Crystal	Space group	System	Functional	Result	experiment
Rb-Rh-Hg compound RbRhHg3	P63/mmc	-	r2SCAN+rVV10	formation energy per atom -0.1 eV/atom	-
CsIr2P2 (cesium iridium phosphide)	I4/mmm	-	r2SCAN meta-GGA	magnetic moment 0.0 μB per atom	-
Zn2In2S5 (zinc indium sulfide)	R3m	-	r2SCAN+rVV10	average volume per atom 22 A^3/atom	volume 22.00 Å³/atom (diffraction)
K2Ag4Se3 (potassium silver selenide)	P-4m2	-	DFT (PBE)	magnetic moment 0.0 μB per atom	-
CsMnHfAsS2	Cmcm	-	r2SCAN+rVV10	energy by which FM order is favored over the best competing order -184 meV per magnetic atom	-
Mn(SeO3)2	P21/c	-	r2SCAN+U	ρ 4.08 g/cm^3	-
Ca2Ni4SiP3	P4mm	-	r2SCAN meta-GGA	rigidity modulus 77 GPa; modulus of elasticity 191 GPa	-
K2PtIr2Te6 (potassium platinum iridium telluride)	R-3	spin-paired calculation	r2SCAN+rVV10	formation energy per atom -0.6 eV/atom	-
LiThAs (lithium thorium arsenide)	I4/mmm	-	r2SCAN meta-GGA	formation energy per atom -1.0 eV/atom	-
Mg4NiO5 (magnesium nickel oxide)	I4/m	-	r2SCAN+U	maximum local magnetic moment 1.68 μ_B; saturation magnetization 0.00 T; energy by which FM order is favored over the best competing order -47 meV per magnetic atom	-
columbite TiO2	-	-	r2SCANh	magnetic moment 0.0 μB per atom	-
TlOCl	P4/nmm	-	r2SCAN meta-GGA	ρ 8.21 g/cm^3; decomposition energy (negative if stable) 106 meV atom⁻¹; atomisation energy per atom 2.80 eV/atom; Fermi-level density of states 0.08 per eV per atom	-